Calculated properties

HSE06 gives FeIn2RuSc2 (space group Amm2) (+3.6% uniaxial strain along [100]) a lattice constant a of 4.835 Å, a lattice constant b of 4.677 Å, a lattice constant c of 9.532 Å, a density of 7.342 g/cm³, a mean distance to the nearest neighbour of 2.732 Å and a shortest distance from Ru to its first shell of neighbours of 2.700 Å.
HSE06 predicts that Mg3STe2 (space group Imm2) has a lattice constant a of 4.374 Å, a lattice constant b of 13.18 Å, a lattice constant c of 6.156 Å, a density of 3.370 g/cm³, a mean distance to the nearest neighbour of 2.575 Å and a mean distance from Mg to its 4 nearest neighbours of 2.686 Å.
In experiments on Bi2O4Sr (C2/m), a = 19.301, b = 4.356, c = 6.105 Å (X-ray powder diffraction, on the paper's own axes). In experiments on unstrained Bi2O4Sr (C2/m), the density is 7.392 g/cm³ (from XRD lattice parameters). r2SCAN+D3(BJ) gives Bi2O4Sr (space group C2/m) (+2% uniaxial strain along [001]) a lattice constant a of 19.24 Å, a lattice constant b of 4.320 Å, a lattice constant c of 6.157 Å, a density of 7.416 g/cm³, a mean distance to the nearest neighbour of 2.127 Å and a shortest distance from Bi to its first shell of neighbours of 2.009 Å.
r2SCAN predicts that K2SSbScTe3 (space group Pm) (+2.4% uniaxial strain along [001]) has a lattice constant a of 7.541 Å, a lattice constant b of 4.225 Å, a lattice constant c of 8.524 Å, a density of 4.217 g/cm³, a mean distance to the nearest neighbour of 2.966 Å and a shortest distance from Sb to its first shell of neighbours of 2.899 Å.
PBEsol gives Rh5Co (space group P4/mmm) (at 6 GPa) a lattice constant a of 2.641 Å, a lattice constant c of 10.98 Å, a density of 12.43 g/cm³, a mean distance to the nearest neighbour of 2.587 Å, a shortest distance from Co to its first shell of neighbours of 2.533 Å and a longest distance from Co to its first shell of neighbours of 2.641 Å.
r2SCAN predicts that Br2Cl2Cs2Pt (space group Pmm2) (-3% biaxial strain in the (001) plane) has a lattice constant a of 4.695 Å, a lattice constant b of 7.367 Å, a lattice constant c of 7.759 Å, a density of 4.280 g/cm³, a mean distance to the nearest neighbour of 2.697 Å and a shortest distance from Cs to its first shell of neighbours of 3.470 Å.
r2SCAN gives B3CY2 (space group Imm2) a lattice constant a of 3.167 Å, a lattice constant b of 7.840 Å, a lattice constant c of 5.485 Å, a density of 5.420 g/cm³ and a mean distance to the nearest neighbour of 2.088 Å.
PBEsol gives ordered TiTa2.5Nb0.5 (space group I4/mmm) a lattice constant a of 6.528 Å, a lattice constant c of 6.491 Å, a density of 13.13 g/cm³ and a mean distance to the nearest neighbour of 2.821 Å.
r2SCAN predicts that AgAl3As2Te2 (space group P-4m2) has a lattice constant a of 4.139 Å, a lattice constant c of 12.40 Å, a density of 4.641 g/cm³ and a mean distance to the nearest neighbour of 2.555 Å.
r2SCAN+D3(BJ) predicts that BaBi2O4 (space group C2/m) (at 1.5 GPa) has a lattice constant a of 19.37 Å, a lattice constant b of 4.405 Å, a lattice constant c of 5.949 Å, a density of 8.105 g/cm³, a mean distance to the nearest neighbour of 2.147 Å and a shortest distance from Bi to its first shell of neighbours of 2.018 Å.
r2SCAN gives ZrTiAu8 (space group P4/m) a lattice constant a of 6.586 Å, a lattice constant c of 4.035 Å, a density of 16.27 g/cm³ and a mean distance to the nearest neighbour of 2.843 Å.
r2SCAN predicts that AlCuNiTi (space group F-43m) (at 8 GPa) has a lattice constant a of 5.823 Å, a density of 6.632 g/cm³ and a mean distance to the nearest neighbour of 2.521 Å.
r2SCAN+rVV10 gives HfPtS6Ti (space group P3m1) a lattice constant a of 3.533 Å, a lattice constant c of 16.87 Å, a density of 5.588 g/cm³ and a mean distance to the nearest neighbour of 2.452 Å.
HSE06 predicts that ordered Ba0.8Sr0.2Te (space group R-3m) (+1.2% uniaxial strain along [0001]) has a lattice constant a of 4.913 Å, a lattice constant c of 61.14 Å, a density of 4.970 g/cm³, a mean distance to the nearest neighbour of 3.482 Å, a shortest distance from Ba to its first shell of neighbours of 3.515 Å and a longest distance from Ba to its first shell of neighbours of 3.516 Å.
r2SCAN predicts that Al3GaN3P (space group Cm) (-1.5% biaxial strain in the (010) plane) has a lattice constant a of 11.99 Å, a lattice constant b of 3.343 Å, a lattice constant c of 5.652 Å, a density of 3.685 g/cm³, a mean distance to the nearest neighbour of 1.950 Å and a shortest distance from P to its first shell of neighbours of 2.186 Å.
r2SCAN gives F5FrPb2 (space group I4/mmm) a lattice constant a of 4.762 Å, a lattice constant c of 14.01 Å, a density of 7.655 g/cm³ and a mean distance to the nearest neighbour of 2.469 Å.
HSE06 predicts that AgBiF2S (space group Cmcm) has a lattice constant a of 3.854 Å, a lattice constant b of 14.54 Å, a lattice constant c of 7.235 Å, a density of 6.335 g/cm³, a mean distance to the nearest neighbour of 2.339 Å and a mean distance from S to its 2 nearest neighbours of 2.355 Å.
HSE06+D3 gives ordered In0.5Ga0.5Se (space group P3m1) (at 0.5 GPa) a lattice constant a of 3.873 Å, a lattice constant c of 16.50 Å, a density of 5.307 g/cm³, a mean distance to the nearest neighbour of 2.547 Å, a shortest distance from Ga to its first shell of neighbours of 2.492 Å and a longest distance from Ga to its first shell of neighbours of 2.616 Å.
Experimentally, unstrained AgAlTe2 (chalcopyrite, I-42d) has a = 6.309, c = 11.85 Å (298 K). r2SCAN gives AgAlTe2 (space group I-42d) (+0.8% uniaxial strain along [110]) a lattice constant a of 6.401 Å, a lattice constant c of 12.03 Å, a density of 5.256 g/cm³, a mean distance to the nearest neighbour of 2.676 Å, a shortest distance from Te to its first shell of neighbours of 2.634 Å and a longest distance from Te to its first shell of neighbours of 2.806 Å.
When BiO4V (I41/a) is measured, a = 5.147, c = 11.722 Å (tetragonal scheelite type). When BiO4V (pucherite, Pbcn) is measured, the density is 6.63 g/cm³ (calculated from unit cell, X-ray). r2SCAN predicts that tetragonal scheelite BiO4V has a lattice constant a of 5.121 Å, a lattice constant c of 11.62 Å, a density of 7.059 g/cm³, a mean distance to the nearest neighbour of 1.841 Å, a shortest distance from O to its first shell of neighbours of 1.723 Å and a longest distance from O to its first shell of neighbours of 1.723 Å.
r2SCAN predicts that C4Si3Ti (space group P-4m2) (at 8 GPa) has a lattice constant a of 3.094 Å, a lattice constant c of 8.890 Å, a density of 3.516 g/cm³, a mean distance to the nearest neighbour of 1.885 Å, a shortest distance from Ti to its first shell of neighbours of 1.996 Å and a longest distance from Ti to its first shell of neighbours of 1.996 Å.
HSE06 predicts that HfNa2O6Te (space group R-3) has a lattice constant a of 5.502 Å, a lattice constant c of 13.58 Å, a density of 6.269 g/cm³ and a mean distance to the nearest neighbour of 2.017 Å.
r2SCAN gives As2Cu2Hf (space group P-3m1) a lattice constant a of 3.923 Å, a lattice constant c of 6.351 Å, a density of 8.934 g/cm³ and a mean distance to the nearest neighbour of 2.469 Å.
In the lab, AlB2Mn2 (Cmmm) shows a = 2.919, b = 11.06, c = 2.901 Å (orthorhombic Fe2AlB2-type MAB phase, ceramic, XRD Rietveld refinement, on the paper's own axes). r2SCAN predicts that AlB2Mn2 MAB phase has a lattice constant a of 2.868 Å, a lattice constant b of 11.04 Å, a lattice constant c of 2.813 Å, a density of 5.908 g/cm³, a mean distance to the nearest neighbour of 1.994 Å and a shortest distance from B to its first shell of neighbours of 1.741 Å.
r2SCAN predicts that Ge2SSn2Te3 (space group R3m) (-1.5% biaxial strain in the (0001) plane) has a lattice constant a of 4.169 Å, a lattice constant c of 45.38 Å, a density of 5.816 g/cm³, a mean distance to the nearest neighbour of 2.826 Å, a shortest distance from Sn to its first shell of neighbours of 2.716 Å and a longest distance from Sn to its first shell of neighbours of 3.481 Å.
r2SCAN gives Zr2Ti2GeSi (space group P4mm) (+1% biaxial strain in the (001) plane) a lattice constant a of 3.851 Å, a lattice constant c of 7.338 Å, a density of 5.783 g/cm³, a mean distance to the nearest neighbour of 2.731 Å, a shortest distance from Ti to its first shell of neighbours of 2.679 Å and a longest distance from Ti to its first shell of neighbours of 2.724 Å.
r2SCAN gives TaMo4CN4 (space group P3m1) a lattice constant a of 2.893 Å, a lattice constant c of 14.17 Å, a density of 10.23 g/cm³ and a mean distance to the nearest neighbour of 2.185 Å.
PBEsol predicts that O5V2 (space group Fdd2) (remark: doubtful) has a lattice constant a of 10.03 Å and a lattice constant c of 5.832 Å.
PBEsol predicts that GeTaY (space group P4/nmm) has a lattice constant a of 3.992 Å, a lattice constant c of 7.721 Å, a density of 9.244 g/cm³ and a mean distance to the nearest neighbour of 2.819 Å.
r2SCAN predicts that Cd2Se2Te3Zn3 (space group R3m) has a lattice constant a of 4.320 Å, a lattice constant c of 53.22 Å, a density of 5.569 g/cm³ and a mean distance to the nearest neighbour of 2.588 Å.
Measurements on unstrained S2Si (orthorhombic, Ibam) find a density of 2.02 g/cm³. HSE06 predicts that S2Si (space group Pna21) (+0.75% biaxial strain in the (001) plane) has a lattice constant a of 5.939 Å, a lattice constant b of 7.936 Å, a lattice constant c of 5.791 Å, a density of 2.244 g/cm³, a mean distance to the nearest neighbour of 2.129 Å and a shortest distance from S to its first shell of neighbours of 2.128 Å.
r2SCAN gives Br2CsIn (space group R-3m) a lattice constant a of 4.955 Å, a lattice constant c of 23.92 Å, a density of 3.991 g/cm³, a mean distance to the nearest neighbour of 3.432 Å, a shortest distance from In to its first shell of neighbours of 3.373 Å and a longest distance from In to its first shell of neighbours of 3.373 Å.